Simulation summary

HSE06 run on HgRh2Se4 in Fd-3m finished: theoretical band gap = 0.95 eV
r²SCAN run on EuSiF6 in R-3m finished: theoretical band gap = 2.25 eV
HSE06 run on Zn4RbAs3 in R-3m finished: theoretical band gap = 0.63 eV; vs experiment: Zn4RbAs3 (P4/mmm): band gap 0.58 eV (polycrystal, Arrhenius fit of intrinsic resistivity above 595 K)
HSE06 run on MnCaGe in P4/nmm finished: theoretical band gap = 0.56 eV
HSE06 run on BiAgOSe in P4/nmm finished: theoretical band gap = 1.13 eV; vs experiment: band gap 0.96 eV (powder, optical characterization)
r²SCAN+rVV10 run on GaSr2GeTe5 in Cmc21 finished: theoretical band gap = 0.00 eV
HSE06 run on Ba2CO3F2 in Pbcn finished: theoretical band gap = 6.85 eV
HSE06 run on SnCuPr in P63/mmc (remark: 4f levels left out) finished: theoretical band gap = 0.00 eV
r²SCAN run on Ru2CoHfB in P4/mmm finished: theoretical band gap = 0.00 eV
r²SCAN run on InPtLa in Pnma finished: theoretical band gap = 0.00 eV; vs experiment: InPtLa (P-62m): band gap 0 eV (a metal, no gap)
r²SCAN run on AuPd4 in Immm finished: theoretical band gap = 0.00 eV
r²SCAN run on Al3Sr5F19 in I4/m finished: theoretical band gap = 7.94 eV
r²SCAN run on Ca2MgSi2 in P4/mbm finished: theoretical band gap = 0.00 eV
HSE06 run on Mg2PO4Cl in Pna21 finished: theoretical band gap = 6.86 eV
HSE06 run on Sr5Sn2P6 in Pbam finished: theoretical band gap = 1.02 eV
HSE06 run on Rb2Pu2SnSe6 in C2/m finished: theoretical band gap = 0.76 eV
HSE06 run on MgSrLi2Cl6 in R3 finished: theoretical band gap = 6.89 eV
r²SCAN run on Na3Sc3SnO8 in R-3m finished: theoretical band gap = 4.00 eV
HSE06 run on Ag2BiScSe4 in P2/m finished: theoretical band gap = 0.95 eV
HSE06 run on InSe in Pnnm finished: theoretical band gap = 1.17 eV; vs experiment: InSe (layered bulk crystal, polytype not specified, R3m): band gap 1.35 eV (optical transmission)
HSE06 run on La2CoInO6 in P21/c finished: theoretical band gap = 3.79 eV
HSE06 run on NaTl3In2Br6 in C2/m finished: theoretical band gap = 2.41 eV
HSE06 run on NpB3H12 in Fm-3c finished: theoretical band gap = 3.47 eV
HSE06 run on Li4LaBi2 in P42/mnm finished: theoretical band gap = 0.00 eV